Calculated properties

Crystal  Space group  measured  Functional  Remark  Result
Co₄NiAl₅  P4/mmm  -  MEAM (force field)  -  GH 98.88 GPa; Young's modulus (Voigt–Reuss–Hill average) 246.2 GPa; elastic stiffness c11 248.1 GPa; elastic stiffness c12 101.0 GPa; elastic stiffness c13 128.6 GPa; elastic stiffness c33 236.8 GPa
Mo₂SSe₂Te  Cm  -  PET-OMat-S+D3(BJ) (machine-learned potential)  -  GH 33.05 GPa; Young's modulus (Voigt–Reuss–Hill average) 82.00 GPa; Hill-averaged Poisson ratio 0.240
Cs8Ag3AuBi4  C2/m  -  PET-OMAD-S (machine-learned potential)  -  GH 5.18 GPa; Young's modulus (Voigt–Reuss–Hill average) 13.71 GPa; max. Γ phonon freq. (computed cell) 169.0 cm⁻¹; alloy formation enthalpy from the Cmcm parent compounds Cs₂AuBi and Cs₂AgBi 0.727 meV atom⁻¹; Hill-averaged Poisson ratio 0.323; longitudinal wave velocity of the polycrystalline aggregate 1.819 km/s
Nb3WMo6  P21/m  -  PET-OMAD-S (machine-learned potential)  -  GH 79.97 GPa; Young's modulus (Voigt–Reuss–Hill average) 214.8 GPa; Hill-averaged Poisson ratio 0.343; longitudinal wave velocity of the polycrystalline aggregate 5.563 km/s; polycrystalline shear wave velocity 2.719 km/s; θD from the mean sound velocity 361.3 K
Pb₄SnTe₅  Immm  -  PBEsol  -  GH 28.04 GPa; Young's modulus (Voigt–Reuss–Hill average) 69.70 GPa; Hill-averaged Poisson ratio 0.243; longitudinal wave velocity of the polycrystalline aggregate 3.215 km/s; polycrystalline shear wave velocity 1.874 km/s
SrSn₂Se₃  Pmc2₁  -  PBEsol  -  GH 18.94 GPa; Young's modulus (Voigt–Reuss–Hill average) 49.07 GPa; Hill-averaged Poisson ratio 0.295; longitudinal wave velocity of the polycrystalline aggregate 3.385 km/s; polycrystalline shear wave velocity 1.825 km/s
Ga₂AlB₂As₅  R3m  -  PET-OMAD-S (machine-learned potential)  -  GH 47.87 GPa; Young's modulus (Voigt–Reuss–Hill average) 120.6 GPa; elastic stiffness c11 147.1 GPa; elastic stiffness c12 49.19 GPa; elastic stiffness c13 43.36 GPa; elastic stiffness c33 188.9 GPa
In3GaP3Sb  Amm2  -  SevenNet-0 (machine-learned potential)  -  GH 21.45 GPa; Young's modulus (Voigt–Reuss–Hill average) 56.38 GPa; Hill-averaged Poisson ratio 0.314; hardness (Vickers, empirical estimate) 3.240 GPa; longitudinal wave velocity of the polycrystalline aggregate 4.063 km/s; polycrystalline shear wave velocity 2.116 km/s
CsAsS₃  Immm  -  r2SCAN  -  GH 4.74 GPa; Young's modulus (Voigt–Reuss–Hill average) 12.09 GPa; Hill-averaged Poisson ratio 0.276; longitudinal wave velocity of the polycrystalline aggregate 2.218 km/s; polycrystalline shear wave velocity 1.234 km/s; θD from the mean sound velocity 128.3 K
Y₆Ag₄AlGa  C2/m  -  PET-OMAD-S (machine-learned potential)  -  GH 27.71 GPa; Young's modulus (Voigt–Reuss–Hill average) 73.16 GPa; max. Γ phonon freq. (computed cell) 235.1 cm⁻¹; alloy formation enthalpy from the P3̄m1 parent compounds Y₃Ag₂Al and Y₃Ag₂Ga -0.719 meV atom⁻¹; Hill-averaged Poisson ratio 0.320; longitudinal wave velocity of the polycrystalline aggregate 4.036 km/s
RbNaPb₂SbAs  Cm  -  PBEsol  -  GH 11.19 GPa; Young's modulus (Voigt–Reuss–Hill average) 28.68 GPa; max. Γ phonon freq. (computed cell) 172.7 cm⁻¹; alloy formation enthalpy from the P3m1 parent compounds RbNaPb₂As₂ and RbNaPb₂Sb₂ 6.532 meV atom⁻¹; Hill-averaged Poisson ratio 0.282; longitudinal wave velocity of the polycrystalline aggregate 2.490 km/s
perovskite barium tin oxide  -  shear modulus = 99.9 GPa (cubic, ceramic), Young's modulus = 244 GPa (cubic, ceramic, 298 K, about 95% dense), Poisson's ratio = 0.22 (cubic, ceramic, 298 K, about 95% dense, derived from measured E and G), longitudinal speed of sound = 6.373 km/s (polycrystal, 95% dense, ultrasonic pulse-echo), transverse speed of sound = 3814 m/s (ceramic, 95% dense, ultrasonic pulse-echo), Debye temperature = 522 K (polycrystal, 95% dense, from elastic constants, ultrasonic pulse-echo sound speeds)  PBEsol  doubtful: two programs disagree under PBEsol  GH 97.05 GPa; Young's modulus (Voigt–Reuss–Hill average) 240.0 GPa; Hill-averaged Poisson ratio 0.236; longitudinal wave velocity of the polycrystalline aggregate 6.251 km/s; polycrystalline shear wave velocity 3.673 km/s; θD from the mean sound velocity 502.5 K
VW₂Si₆  I4/mmm  -  PET-MAD-S 1.6 (machine-learned potential)  -  GH 182.4 GPa; Young's modulus (Voigt–Reuss–Hill average) 420.5 GPa; elastic stiffness c11 372.7 GPa; elastic stiffness c12 134.7 GPa; elastic stiffness c13 78.58 GPa; elastic stiffness c33 490.8 GPa
Ta₄WMo  P4/mmm  -  PET-MAD-S 1.6 (machine-learned potential)  -  GH 67.32 GPa; Young's modulus (Voigt–Reuss–Hill average) 177.7 GPa; elastic stiffness c11 248.4 GPa; elastic stiffness c12 124.3 GPa; elastic stiffness c13 125.8 GPa; elastic stiffness c33 233.3 GPa
Ti₃RuPd₄  P4/mmm  -  PET-OMAD-S (machine-learned potential)  -  GH 55.66 GPa; Young's modulus (Voigt–Reuss–Hill average) 151.5 GPa; elastic stiffness c11 226.9 GPa; elastic stiffness c12 179.5 GPa; elastic stiffness c13 147.9 GPa; elastic stiffness c33 229.8 GPa
BaSr4Zn  P4/mmm  -  PET-OMAD-S (machine-learned potential)  -  GH 9.41 GPa; Young's modulus (Voigt–Reuss–Hill average) 22.79 GPa; elastic stiffness c11 32.78 GPa; elastic stiffness c12 0.68 GPa; elastic stiffness c13 7.62 GPa; elastic stiffness c33 21.31 GPa